First-principles data

HfTi3C4 in C2/m was studied in r2SCAN, where its atomic volume equals 10.8 Å3/atom.
rhombohedral Al<sub>4</sub>C<sub>3</sub> in R-3m (+3% (0001) biaxial strain) was studied in vdW-DF, where its lowest optical-branch frequency at the BZ center (negative for an imaginary mode) equals 172.4 1/cm.
Within vdW-DF, WVO<sub>5</sub> in Cc is found to have a total magnetic moment per atom of 0.14 Bohr magnetons per atom.
TiZr<sub>2</sub>HfO<sub>8</sub> in Pm (+1.2% (001) biaxial strain) was studied in PET-MAD-S 1.6 (machine-learned potential), where its strain energy per atom equals 2.151 meV atom⁻¹ and its average in-plane stress (tensile positive) equals 2.519 GPa.
Within PBEsol, CuAu-ordered InGaP2 in P-4m2 is found to have a reciprocal of the direction-averaged inverse hole effective mass of 0.160 m₀.
WMo3S3Te5 in Pm (at 2 GPa) was studied in PBE0@PBE, where its theoretical band gap equals 1.63 eV.
Ga<sub>4</sub>Cu<sub>3</sub>Ba in P4/mmm (+1.5% (001) biaxial strain) was studied in PET-OMat-S (machine-learned potential), where its strain energy per atom equals 1.903 meV atom⁻¹ and its average in-plane stress (tensile positive) equals 1.096 GPa.
Within PBEsol, SrBaO<sub>4</sub> in I422 (remark: without LO-TO splitting) is found to have a highest-frequency Γ mode without LO–TO splitting of 863 1/cm.
Pd<sub>2</sub>TaHfSi<sub>4</sub> in Pm (+2% (100) biaxial strain) was studied in LDA, where its theoretical band gap equals 0.00 eV.
CuFe2Co2Ni7 in P-4m2 (+3.38% shear strain between [110] and [001]) was studied in r2SCAN, where its total magnetic moment per atom equals 1.19 Bohr magnetons per atom.
Al<sub>5</sub>Ta<sub>3</sub> in Pmmm (-1.2% (010) biaxial strain) was studied in r2SCAN, where its D(E) averaged from about 0.2 eV below to about 0.2 eV above E<sub>F</sub> equals 0.476 states/eV per atom, its strain energy per atom equals 3.465 meV atom⁻¹ and its average in-plane stress (tensile positive) equals -2.828 GPa.
Experimentally, unstrained SrAg2Si2 (I4/mmm) has a volume of 20.11 Å³/atom (diffraction). SrAg2Si2 in I4/mmm (+1% biaxial strain in the (001) plane) was studied in PBEsol, where its atomic volume equals 19.7 Å3/atom.
α-BeBr<sub>2</sub> (+1.5% [001] uniaxial strain) was studied in PET-MAD-S 1.6+D3(BJ) (machine-learned potential), where its strain energy per atom equals 0.884 meV atom⁻¹ and its stress along the uniaxial loading direction (positive for tension) equals 0.746 GPa.
Within r2SCAN, Ru<sub>2</sub>BiKO<sub>6</sub> in Imm2 (-4.5% [001] uniaxial strain) is found to have a total magnetic moment per atom of 0.40 Bohr magnetons per atom.
Nb<sub>2</sub>Cr<sub>2</sub>MgO<sub>9</sub> in Cmc2<sub>1</sub> was studied in r2SCAN, where its maximum spin magnetic moment on a single atom equals 2.900 Bohr magnetons.
Experimentally, Sb2Te3 (R-3m) has a hole mass of 0.34 m_e (300 K). Within BLYP+D3(BJ), Sb<sub>2</sub>Te<sub>3</sub> in Pnma is found to have a reciprocal of the direction-averaged inverse hole effective mass of 0.744 m₀.